Calculated properties

At the PBE+D3(BJ) level, chalcopyrite silver indium selenide(1 1 0) (4.4 Å film) shows an E_vac − E_VBM of 5.86 eV.
According to PET-OMat-S (machine-learned potential), the (001) surface of PtCo2Si6 in Immm (17.1 Å film) has a surface energy σ of 1.63 J m⁻².
At the DFT (PBE) level, Cd₄P₆ICl in C2 shows a mean electronic dielectric constant ε_∞ of 9.572 and a direction-averaged n(0) of 3.094.
According to DFT (PBE), a freestanding sheet of Sn₂SSe has a conduction band minimum below the vacuum level of 3.21 eV.
At the HSE06@PBE level, BaPbSSe(112̄0) in R3m (6.8 Å film) shows a calculated direct gap E_g,dir of 1.824 eV.
According to HSE06@PBE, SrSiN₂(0 1 0) in P2₁/c (3.6 Å film) has a calculated band gap of 2.57 eV. As measured, bulk SrSiN2 (P21/c) has an optical gap of 4.2 eV (roughly, at an unstated temperature).
According to DFT (PBE), Mn₂ZnAl(1 1 0) in P4/mmm (7.7 Å film) has a near-Fermi-level density of states (DOS, window half-width ≈ 0.2 eV) of 0.847 states/eV per atom, a degree of spin polarisation around E_F of -28.93 % and a largest atomic spin magnetic moment of 3.152 μ_B.
At the PBE+D3(BJ) level, Bi₃Te₂Se in P3m1 shows a lattice parameter a of 4.349 Å and a c of 23.35 Å.
At the DFT (r2SCAN) level, rock-salt zirconium nitride in Fm3̄m shows a formation energy of -1.94 eV/atom. In experiments on it, the formation enthalpy is -365.3 kJ/mol (fcc metal lattice, 298 K).
At the DFT (PBEsol) level, Fe substituting for Ni (site 1 of 2) in Ni2HfTiO6 in R3 (1 in 8) shows a lattice parameter a of 5.138 Å, a c of 13.53 Å, a ⟨d⟩ from the doped site to its 6 NNs of 1.977 Å and a lattice volume change on a per-atom basis of -0.577 %.
According to DFT (PBEsol), Al4Zr2C5 in R-3m has a near-Fermi-level density of states (DOS, window half-width ≈ 0.4 eV) of 0.164 states/eV per atom.
At the DFT (r2SCAN) level, Nb incorporated on the Ta sublattice (Nb_Ta) in TaSiC₂ in P3m1 (1 in 9) shows a lattice parameter a of 3.210 Å, a c of 5.521 Å, a ⟨d⟩ from the doped site to its 4 NNs of 2.090 Å and a lattice volume change on a per-atom basis of 0.010 %.
According to PBE+D3(BJ), As incorporated on the S sublattice (As_S) in Hf₂SSe₃ in P3m1 (1 in 4) (remark: doubtful) has a substitutional energy of 2.55 eV.
According to WC, BaFe₂PAs(1 0 0) in I4mm (3.8 Å film) (remark: doubtful) has a conduction band minimum below the vacuum level of 3.98 eV.
According to HSE06@PBE, a neutral Ge-on-Si antisite (site 2 of 2) in GeSi2N4 in Cc (28-atom cell) has a calculated largest eigenvalue gap in the neighborhood of the Fermi level of 4.716 eV and a calculated energy gap between occupied and unoccupied states of 4.716 eV.
According to DFT (PBE), GeAlAsSe in P4/mmm has a near-Fermi-level density of states (DOS, window half-width ≈ 0.2 eV) of 0.245 states/eV per atom.